Calculated properties

crystal & symmetry & method & spin moment of Yb [μB] & experimental value \\
\hline
Yb$_2$CdS$_4$ thiospinel & - & hybrid DFT (HSE06) & 0.98 & - \\
monoclinic lithium ytterbium tungsten oxide LiYbW$_2$O$_8$ & P2/c & PBE+U & 0.82 & - \\
triclinic NaYbP$_2$S$_6$ & P$\bar{1}$ & r2SCAN+D4 & 0.68 & - \\
hexagonal ytterbium silver germanide YbAgGe & P$\bar{6}$2m & hybrid DFT (HSE06) & 0.00 & ordered moment 1.62 μB (for Yb, neutron diffraction) \\
rock-salt ytterbium arsenide & - & RPBE & 0.00 & ordered moment 0.85 μB (rock salt, for Yb, earlier experiment) \\
pyrochlore ytterbium titanate & - & B3LYP & 0.96 & ordered moment 0.95 μB (for Yb, at 0.06 K, by neutron diffraction, on a powder) \\